Calculated properties

Task: estimate the HISS result for F in I4/m, #87.
Answer: calculated band-gap energy 8.1 eV

Task: estimate the optPBE-vdW result for Nb2AuC in R3m, #160.
Answer: calculated band-gap energy 0.0 eV

Q: What does HSEsol give for NbAu2 in I4/mmm?
A: The calculated band-gap energy is 0.0 eV.

Task: estimate the HSE06 hybrid DFT result for InAl3P2Sb2 in Cm (-2% biaxial strain in the (001) plane).
Answer: calculated band-gap energy 1.3 eV

Task: estimate the GW (G₀W₀@HSE06) result for AlVO4 in C2/m.
Answer: calculated band-gap energy 4.8 eV

Task: estimate the DD-PBE0 result for orthorhombic SiS2 in Ibam (-0.75% uniaxial strain along [010]).
Answer: calculated band-gap energy 4.5 eV

Q: What does DFT-LDA give for ordered Sn0.1Ge0.3Si0.6 in Imm2, #44 (remark: doubtful: the gap is so narrow that the bands may be crossed or inverted)?
A: The calculated band-gap energy is 0.0 eV.

Task: estimate the PBEsol+D3(BJ) result for Mg2SnSiN4 in I-42m, #121.
Answer: calculated band-gap energy 1.4 eV

When SrNbNO2 (perovskite) is measured, the optical gap is 1.8 eV (powder, approximate value).
Task: estimate the evGW@r2SCAN result for SrNbNO2 in Ima2.
Answer: calculated band-gap energy 3.3 eV

Q: What does HSE06 hybrid DFT give for HfRuN2 in Pmma?
A: The calculated band-gap energy is 0.0 eV.

As measured, unstrained CuGaO2 (R-3m) has a band gap of 2.55 eV (powder, optical absorption).
Task: estimate the HSE06 hybrid DFT result for delafossite CuGaO2 in R-3m (-0.8% uniaxial strain along [0001]).
Answer: calculated band-gap energy 2.5 eV

Q: What does HSE06 hybrid DFT give for ScTaAg8 in P4/m?
A: The calculated band-gap energy is 0.0 eV.